DFT results

Calculations on orthorhombic Ga3InP2Sb2 (Cmm2) (uniaxially strained by -3% along [100]) with B3PW91 (remark: doubtful: the gap is so narrow that the bands may be crossed or inverted) yield a calculated band gap of 0.09 eV.
Calculations on cubic perovskite BaMoO3 (Pm-3m) with hybrid DFT (HSE06) yield a calculated band gap of 0.00 eV.
With DD-RSH-CAM, we obtain for orthorhombic C4H10N2O4 (P2_12_12_1) (-1% (001) biaxial strain) a calculated band gap of 9.65 eV. Experiment gives unstrained C4H10N2O4 (P212121) an optical gap of 5.1 eV (single crystal, UV-vis absorbance and diffuse reflectance edge).
Calculations on monoclinic Sr-Cu-Ag-Zn compound Sr4CuAg3Zn2 (Cm) (-1% (001) biaxial strain) with SG4 yield a calculated band gap of 0.00 eV.
Calculations on orthorhombic GeMgS3 (Pnma) with GW (G₀W₀@r2SCAN) yield a calculated band gap of 1.15 eV.
With hybrid DFT (HSE06), we obtain for monoclinic rubidium thallium phosphide (RbTlP) (C2/m) a calculated band gap of 0.25 eV.
Calculations on tetragonal Ca-Pd-Cu compound Ca5PdCu4 (P4/mmm) with hybrid DFT (HSE06) yield a calculated band gap of 0.00 eV.
With r2SCAN+rVV10, we obtain for tetragonal LaO2TeY (I4mm) a calculated band gap of 2.01 eV.
With hybrid DFT (HSE06), we obtain for rhombohedral ordered Ga2Sb1.5As3.5 (R3) a calculated band gap of 0.46 eV.
Calculations on tetragonal ordered In0.8Ga0.2N (I-4) with DFT (PBEsol) yield a calculated band gap of 0.00 eV. Experimentally, In0.8Ga0.2N (alloy, P63mc) has a band gap of 0.98 eV (film, 10 K, photoluminescence).
Calculations on rhombohedral As2In5N2Sb (R3m) (uniaxially strained by +2% along [0001]) with hybrid DFT (HSE06) yield a calculated band gap of 0.00 eV.
Calculations on cubic Y-Re-Ni compound YReNi4 (F-43m) with hybrid DFT (HSE06) yield a calculated band gap of 0.00 eV.